Calculated properties

As measured, LuBO3 (R-3c) has a volume of 11.31 Å³/atom (diffraction). r²SCAN gives calcite lutetium borate (R-3c) a V/N of 11.3 Å³ per atom.
MEAM (force field) predicts that tetragonal MnFeCo (I4mm) (uniaxially strained by +2% along [100]) has an E_strain of 0.506 meV/atom and a tension-positive uniaxial stress of 0.635 GPa.
PBE gives tetragonal ordered ZnSe0.5Te0.5 (P-4m2) (uniaxially strained by +1% along [110]) an E_strain of 0.314 meV/atom and a tension-positive uniaxial stress of 0.440 GPa.
LDA predicts that trigonal RuCu9Al2 (P-3m1) (5 GPa) has a density of states within about 0.4 eV of the Fermi energy of 0.463 states/eV per atom.